Computed values

Formula, Symmetry, System, Theory, Remark, V/N [A^3/atom], measured
trigonal ordered WSe1.75Te0.25, P3m1, (0001) in-plane biaxial strain of +1.5%, SevenNet-0+D3(BJ) (machine-learned potential), -, 21.1, -
beta-MoSi2, P6_222, (0001) in-plane biaxial strain of +1%, DFT-PBE, -, 13.8, unstrained MoSi2 (I4/mmm): volume = 13.42 Å³/atom (diffraction)
rhombohedral FePC, R-3m, -, rev-vdW-DF2, -, 12.2, -
anatase TiO2, I4_1/amd, (100) in-plane biaxial strain of +1.5%, PET-OMAD-S (machine-learned potential), -, 11.5, unstrained TiO2 (I41/amd): volume = 11.17 Å³/atom (diffraction)
hexagonal V2SbTe2, P6_3/mmc, -, DFT (LDA), doubtful: it relaxed to a cell whose proportions differ from the given one's by over 8%, 21.4, -
rhombohedral Sn2Pb3Si3, R3m, -, DFT-PBE, -, 29.6, -
rock-salt TiN, Fm-3m, -, DFT-r2SCAN, -, 9.5, volume = 9.49 Å³/atom (diffraction)
tetragonal Sr2HfSnO6, P4/mbm, -, DFT-PBE, -, 13.8, -
tetragonal Fe5Co4Mn, P4/mmm, -, DFT-PBE, -, 11.4, -
monoclinic MgPbGe2N4, Cm, -, DFT-PBE, -, 14.4, -
AuCu3-type YIn3, Pm-3m, -, DFT-PBEsol, -, 23.8, volume = 24.33 Å³/atom (diffraction)
rhombohedral RuCoSi4, R-3m, pressurized to 5 GPa, DFT-PBE, -, 13.6, -
tetragonal Cs2InGaSe4, I-42m, -, vdW-DF-cx, -, 31.0, -
monoclinic IrCoAl2, P2_1, -, PET-OMat-S (machine-learned potential), -, 13.3, -
tetragonal BaGe2P2, I4/mmm, -, DFT-PBEsol, -, 23.1, BaGe2P2 (P42mc): volume = 24.66 Å³/atom (diffraction)
tetragonal TaNbO5, I4mm, -, DFT-PBE, -, 19.1, -